Computed values

PBE run on ScPb2SbS6 in Fm-3m (remark: doubtful: it includes the strain energy of another functional's geometry) finished: formation energy = -0.4 eV per atom
PBEsol run on MoNi3Ge2Si2 in Pm finished: formation energy = -0.3 eV per atom
r²SCAN+rVV10 run on CSi7 in R3 (remark: doubtful: it includes the strain energy of another functional's geometry) finished: formation energy = 0.3 eV per atom
PET-OMat-S (machine-learned potential) run on Sb₅AsSe₃Te₃ in P3m1 (remark: doubtful: it includes the strain energy of another functional's geometry) finished: formation energy = -0.1 eV per atom
LDA run on delta′-NbN in P63/mmc (remark: doubtful: it includes the strain energy of another functional's geometry) finished: formation energy = -1.6 eV per atom [expt.: NbN (phase not stated): formation enthalpy = -56.2 kcal/mol (298 K)]
rSCAN run on ZrTaSi₂ in Pmmn (remark: doubtful: it includes the strain energy of another functional's geometry) finished: formation energy = -0.4 eV per atom
PBEsol run on L12 VPt₃ finished: formation energy = -0.5 eV per atom [expt.: VPt3 (I4/mmm): formation enthalpy = -110 kJ/mol, or -0.284 eV/atom (direct synthesis calorimetry at 1473 K)]
rVV10 run on SiSI₂ in C2/m finished: formation energy = -0.2 eV per atom
PBE run on CdFeSTe in Pmmm (remark: doubtful: it includes the strain energy of another functional's geometry) finished: formation energy = 0.0 eV per atom
AM05 run on WC₂ in P6₂22 finished: formation energy = 1.2 eV per atom
RPBE run on Na2GaAlO4 in C2/m finished: formation energy = -2.1 eV per atom
PET-OMat-S (machine-learned potential) run on Ga₃As₂Sb in P3m1 finished: formation energy = -0.2 eV per atom